Computed values

Crystal & Space group & experiment & Method & non-SOC r2SCAN band gap [eV] \\
\hline
Y$_2$ReO$_5$ (yttrium rhenium oxide) & I4/m, #87 & - & r²SCAN & 1.33 \\
K$_4$SrBr$_6$ (potassium strontium bromide) & R$\bar{3}$c, #167 & - & r²SCAN & 4.98 \\
rock-salt RbI & Fm$\bar{3}$m, #225 & band gap 6.2 eV (at an uncertain temperature) & r²SCAN & 4.54 \\
B2 O16 S4 Zn1 & P2$_1$/c, #14 & - & r²SCAN & 6.15 \\
Sr3GeO5 & I4cm & - & r²SCAN & 3.48 \\
Na$_3$CuSe$_2$ (sodium copper selenide) & R$\bar{3}$c, #167 & - & r²SCAN & 2.29 \\
Ca3 Ge3 O12 Sc2 & Ia$\bar{3}$d, #230 & - & r²SCAN & 4.30 \\
ordered Cs$_{1.5}$RbNa$_{0.5}$As & P3m1, #156 & - & r²SCAN & 0.22 \\
Cs1 Ge1 O1 Rb1 S1 Se1 & C2/m, #12 & - & r²SCAN & 3.09 \\
hexagonal tungsten bronze-type AlF$_3$ & - & AlF3 (R-3c): band gap 11.0 eV (approximate value) & r²SCAN & 8.91 \\
H1 Li2 O9 P3 & P1, #1 & - & r²SCAN & 6.63 \\
ordered Rb$_{0.4}$Li$_{0.6}$Br & C2/m, #12 & - & r²SCAN & 5.25 \\